Calculated properties

## yttrium chromite (Pnma, No. 62)
r²SCAN+U results
mean atomic volume: 10.9 Å^3/atom

## YCu2 (011) (Imma, No. 74)
BEEF-vdW, on RPBE's structures results
adsorption energy ΔE_O calculated with the BEEF-vdW functional: -2.41 eV

## FeZrF6 (R-3, No. 148)
r²SCAN+rVV10 results
maximum atomic magnetic moment μ_max: 3.44 Bohr magnetons
saturation magnetic polarisation Js: 0.00 T
energy by which FM order is favored over the best competing order: -1 meV per magnetic atom

## Fe4Co5 (I4/mmm, No. 139)
r²SCAN+rVV10 results
remark: 61% if the elements aren't told apart
relative area of the most exposed facet family in the Wulff construction: 38 %

## La3RhSe2 (I4/mmm, No. 139)
r²SCAN results
shear elastic modulus: 31 GPa
Young modulus: 81 GPa

## Sm3Ni6Sb5 (Pmmn), (011) surface
the study of adsorption in HSE06+D4 (starting from r²SCAN's structures) results
adsorption energy E_ads of OH calculated using HSE06 with the D4 dispersion correction: -1.29 eV
Cl* adsorption energy ΔE_ads (hybrid DFT, HSE06+D4): -2.02 eV
HSE06+D4 adsorption energy difference ΔE_Cl* − ΔE_OH*: -0.73 eV

## BaZn3Sn (112) (I4mm, No. 107)
r²SCAN results
surface energy σ: 0.64 J/m2

## Ta8Ir (01-12) (R-3, No. 148)
r²SCAN results
workfunction: 4.03 eV

## C14 SrMg2 (P63/mmc)
GGA-PBEsol results
ΔEf: -0.11 eV atom⁻¹
lab value: formation enthalpy -21.4 kJ/mol

## thulium(III) sulfide (Pnma, No. 62)
HSE06+D3 results
density: 7.34 g/cm³
decomposition energy (negative if stable): -52 meV/atom
lab value: density 6.83 g/cm³ (III, Sb2S3 type, single crystal, directly measured density)

## Sr2CoGe2O7 (P-421m), (001) surface, on: cation
r²SCAN+U results
NH3 adsorption energy (ΔE_ads) at a cationic metal or metalloid center: -0.83 eV

## SrAu2O4 (I4_1/a, No. 88)
r²SCAN+rVV10 results
magnetic moment: 0.00 μB/atom

## TiCu4 (Pnma)
r²SCAN results
remark: 28% if the elements aren't told apart
relative area of the most exposed facet family in the Wulff construction: 17 %

## NbV2C2 (R-3m, No. 166), temperature: 1600
PET-MAD results
CTE anisotropy Δα (max − min over a, b and c) between 300 K and 1600 K, from MD using a universal MLIP: 4.9 ppm/°C

## RbAu3Se2 (P-3m1)
r²SCAN results
magnetic moment: 0.00 μB/atom

## Ba2MgTeO6 (Fm-3m)
r²SCAN+rVV10 results
K0: 131 GPa

## Ca10AlTi8TaSi10O50 (P-1, No. 2), neutral O vacancy (VO)
r²SCAN+U results
total magnetic moment change ΔM upon vacancy formation: 2 Bohr magnetons

## Lu (P63/mmc), (0001) surface
r²SCAN+rVV10 results
surface energy σ: 1.45 J/m2

## calcium tetraboride (Pnma, No. 62)
r²SCAN results
density: 2.81 g/cm³
decomposition energy (negative if stable): 79 meV/atom
cohesive energy of the solid: 5.76 eV atom⁻¹
D(EF): 0.01 per eV per atom

## MgZn3O4 (Cm)
HSE06 results
computed minimum direct band gap: 3.08 eV
lab value: Mg0.25Zn0.75O (alloy, wurtzite, P63mc): band gap 3.8 eV (film, 300 K, optical absorption)

## YRhSn (30-32) (P-62m, No. 189)
r²SCAN results
workfunction: 3.85 eV

## chalcopyrite cadmium germanium arsenide (I-42d, No. 122)
HSE06+D3 results
magnetic moment: 0.00 μB/atom

## YFe2Si2 (I4/mmm, No. 139)
GGA-PBEsol results
density: 5.89 g/cm³
decomposition energy (negative if stable): -57 meV/atom
D(EF): 0.88 per eV per atom

## Ga4As3P (P-43m, No. 215)
r²SCAN+rVV10 results
density: 5.08 g/cm³
decomposition energy (negative if stable): 6 meV/atom
cohesive energy of the solid: 3.56 eV atom⁻¹